Formula & Space group & Case & Theory & Remark & Mean atomic volume [Å³ per atom] & observed \\
\hline
EuMn$_{2}$Sb$_{2}$ & P$\bar{3}$m1, No. 164 & - & r²SCAN & not the ground state; doubtful & 27.9 & - \\
MgGeSe2 & P-3m1 & - & HSE & - & 21.8 & - \\
FeCo$_{2}$NiN & P4/mmm, No. 123 & - & SevenNet-0 (machine-learned potential) & - & 10.4 & - \\
rutile germanium dioxide & - & +1% uniaxial strain along [001] & rigid-ion Morse (force field) & - & 9.4 & unstrained GeO2 (P42/mnm): volume = 9.20 Å³/atom (diffraction) \\
TiAuAl & Immm, No. 71 & - & r²SCAN & - & 16.2 & - \\
ordered MgSe$_{0.5}$Te$_{0.5}$ & R3m, No. 160 & -2.4% biaxial strain in the (0001) plane & HSE & - & 28.9 & - \\
fluorite-type PtGa$_{2}$ & Fm$\bar{3}$m, No. 225 & - & rVV10 & - & 18.8 & volume = 17.21 Å³/atom (diffraction) \\
ZrNbV$_{4}$ & F$\bar{4}$3m, No. 216 & +1% uniaxial strain along [111] & optB88-vdW & - & 15.7 & - \\
CsRbCdZn2O4 & Cm & - & GGA-PBEsol & - & 16.5 & - \\
K2NiF4-type Rb2MgF4 & I4/mmm & - & r2SCAN+D3(BJ) & - & 15.8 & - \\
Sr$_{2}$Ge$_{3}$Al & P$\bar{6}$m2, No. 187 & - & LDA & - & 24.0 & - \\
Ta$_{2}$Nb$_{2}$AsBi$_{3}$ & Pmm2, No. 25 & - & PET-OMat-S (machine-learned potential) & - & 22.0 & - \\
In$_{4}$NP$_{2}$As & Pmm2, No. 25 & - & r2SCAN+rVV10+SOC & - & 23.1 & - \\
InGa2AlSb4 & I-42m & - & r2SCAN+SOC & - & 30.5 & - \\
MgCdSSe & Pmm2 & - & vdW-DF-cx & - & 26.0 & - \\
Co$_{2}$NiGe$_{2}$ & R3m, No. 160 & +0.8% uniaxial strain along [11-20] & r²SCAN & - & 11.8 & - \\
LuAgSSe & R$\bar{3}$m, No. 166 & +3% biaxial strain in the (11-20) plane & r²SCAN & - & 22.9 & - \\
AsSeBr & P2$_{1}$/m, No. 11 & - & PET-OMat-S+D3(BJ) (machine-learned potential) & - & 26.4 & - \\
Y$_{2}$AgAuTe & P$\bar{6}$m2, No. 187 & at 3 GPa & r²SCAN & - & 25.5 & - \\
delafossite copper aluminum oxide & R$\bar{3}$m, No. 166 & - & SevenNet-0 (machine-learned potential) & - & 10.2 & volume = 10.04 Å³/atom (diffraction) \\
AlAgSeS & P3m1 & - & r2SCAN+SOC & - & 19.8 & - \\
HfNb$_{2}$Si$_{2}$C$_{5}$ & R3m, No. 160 & - & HISS & - & 12.8 & - \\
delta-AuSn & P6$_{3}$/mmc, No. 194 & +2.4% biaxial strain in the (0001) plane & PET-OMat-S (machine-learned potential) & - & 24.6 & unstrained AuSn (P63/mmc): volume = 22.35 Å³/atom (diffraction) \\
HfSeH$_{2}$ & R$\bar{3}$m, No. 166 & -1% biaxial strain in the (0001) plane & r2SCAN+rVV10 & - & 12.5 & - \\